Simulation summary

crystal; space group; system; expt.; method; remark; result
NiPtAl₂; P4/mmm; uniaxial strain ∥ [001]: -1.6%; -; SevenNet-l3i5 (machine-learned potential); doubtful: it relaxed to a cell whose proportions differ from the given one's by over 8%; "E(ε) − E(0) 0.901 meV per atom; applied uniaxial stress (σ > 0 for tension) -1.280 GPa"
LaSbS₂F₂; Pmn2₁; -; -; r²SCAN+D3(BJ); -; "ρ_calc 5.250 g cm⁻³; average nearest-neighbor distance ⟨dNN⟩ 2.449 Å; lattice parameter a 3.957 Å; lattice parameter b 6.935 Å; unit-cell parameter c 8.363 Å; ⟨d⟩ from the La site to its 6 NNs 2.682 Å"
SrPbMgO₂ICl; Cm; in the SrPbCdO₂ICl lattice; -; hybrid DFT (HSE06); -; "average nearest-neighbor distance ⟨dNN⟩ 2.368 Å; ⟨d⟩ from the Mg site to its 2 NNs 1.953 Å"
MoCuAl₄; P4/mmm; -; -; DFT (r2SCAN); -; "lattice parameter a 3.953 Å; unit-cell parameter c 6.535 Å; ρ_calc 4.349 g cm⁻³; average nearest-neighbor distance ⟨dNN⟩ 2.514 Å"
SrCu₂Te₂; I4/mmm; uniaxial strain ∥ [100]: +1.2%; -; BLYP; without LO-TO splitting; maximum zone-center phonon frequency (no LO-TO splitting) 123 1/cm
Rb₃ScAl₂Sb₃H₃; R3; -; -; r²SCAN+D3(BJ)-ATM; -; effective mass of electrons 0.73 m_e
MoAs₂ (molybdenum diarsenide); C2/m; at 10 GPa; -; vdW-DF2; -; near-Fermi-level density of states (DOS, window half-width ≈ 0.2 eV) 0.330 states/eV per atom
β-lithium aluminide; Fd3̄m; +2.25% (110) biaxial strain; -; DFT (r2SCAN); -; average volume per atom 17 A^3/atom
Mn₃Co₄Ru₂Bi₃; Imm2; -; -; DFT (r2SCAN); -; "near-Fermi-level density of states (DOS, window half-width ≈ 0.4 eV) 0.411 states/eV per atom; spin polarization near the Fermi level 46.98 %; highest phonon frequency at q = 0 for the cell used in the calculation 220.1 1/cm; largest on-site spin moment 3.784 μB; energy relative to the composition-weighted average of MnRu₂Bi and MnCo₂Bi in their Fm3̄m forms 19.25 meV per atom"
IrAgCu3; Cm; -; -; DFT-LDA; doubtful: it includes the strain energy of another functional's geometry; formation energy 0.1 eV per atom
zinc blende mercuric telluride; -; at 8 GPa; HgTe (F-43m) at ambient pressure: volume = 33.70 Å³/atom (diffraction); DFT-LDA; -; average volume per atom 30 A^3/atom
BaLaScHfO₆; R3; -; -; DFT (PBEsol); -; effective mass of electrons 0.62 m_e
Ca₂MgNSb; P4/mmm; -; -; DFT (PBEsol); without LO-TO splitting; maximum zone-center phonon frequency (no LO-TO splitting) 451 1/cm
BaSn₂S₃; I4/mmm; -; -; MN15-L; -; computed direct gap Eg,dir 0.497 eV
HfWO₄; I4₁md; -; -; SOGGA; -; near-Fermi-level density of states (DOS, window half-width ≈ 0.4 eV) 0.379 states/eV per atom
Cu₂SnSb; P6̄m2; -; -; PET-OMat-S (machine-learned potential); -; average volume per atom 19 A^3/atom
TaV2W3C3; P3m1; -; -; PET-OMat-S (machine-learned potential); -; "polycrystalline shear modulus in the Voigt-Reuss-Hill approximation 128.7 GPa; E_Hill 331.2 GPa; single-crystal elastic constant C11 466.3 GPa; single-crystal elastic constant C12 137.2 GPa; single-crystal elastic constant C13 171.6 GPa; single-crystal elastic constant C33 437.4 GPa"
Ge₃S₂Se; C2/c; -; -; DFT (r2SCAN); -; ⟨d⟩ from the Ge site to its 6 NNs 2.750 Å
Au₂BrI; P4̄2₁m; -; -; PET-MAD-S 1.6+D3(BJ) (machine-learned potential); -; average volume per atom 29 A^3/atom
Zr₂N; I4₁/amd; -; -; DFT-LDA; -; near-Fermi-level density of states (DOS, window half-width ≈ 0.2 eV) 0.422 states/eV per atom
V₃Co₄Zn; R3̄m; -; -; DFT (PBEsol); -; "transverse acoustic velocity vT in polycrystalline form 3.225 km/s; Debye temperature from elastic wave velocities 477.1 K"
cubic NaTaO3; Pm-3m; -; NaTaO3 (phase not stated): band gap = 4.0 eV (powder, NiO-loaded photocatalyst); DFT (r2SCAN); -; computed band gap Eg 2.8 eV
WGe₂ (tungsten digermanide); I4/mmm; +2% (001) biaxial strain; -; DFT (PBEsol); without LO-TO splitting; maximum zone-center phonon frequency (no LO-TO splitting) 269 1/cm
SrRuNiO₆; P312; -; -; PBEsol+SOC; -; magnetic moment 0.2 μB per atom
MgCd₅S₆; R3; -; -; DFT (r2SCAN); -; "frequency of the lowest Γ-point optical mode (negative values denote imaginary frequencies) 44.99 1/cm; orientationally averaged electronic relative permittivity εr,∞ 5.056; long-wavelength refractive index n∞ averaged over polarisation directions 2.248"
MgHgGe₂As₄; I4̄; uniaxial strain ∥ [001]: -1.2%; -; DFT (PBEsol); -; "E(ε) − E(0) 0.456 meV per atom; applied uniaxial stress (σ > 0 for tension) -0.483 GPa"
CsRbCa₂Bi₂; P4mm; -; -; BLYP; -; "hole effective mass mh* harmonically averaged over directions 2.800 m_e; polycrystalline shear modulus in the Voigt-Reuss-Hill approximation 7.66 GPa; E_Hill 19.38 GPa; single-crystal elastic constant C11 30.63 GPa; single-crystal elastic constant C12 3.58 GPa"
MgAl₂B₆; R3̄m; -; -; DFT (r2SCAN); -; average volume per atom 9 A^3/atom
Ti₃Mo₂WGe₂Si; Amm2; -; -; DFT (r2SCAN); -; average volume per atom 15 A^3/atom
Ni8Ga; I4/mmm; -; -; DFT (PBEsol); -; magnetic moment 0.3 μB per atom
cristobalite-type AlPO4; I-4; +2.25% uniaxial strain along [100]; unstrained AlPO4 (phase not stated): optical gap = 8.1 eV; N12-SX; -; computed band gap Eg 7.6 eV
NaScS₂; R3̄m; in the NaAlS₂ lattice; -; evGW0@r²SCAN; -; computed band gap Eg 3.0 eV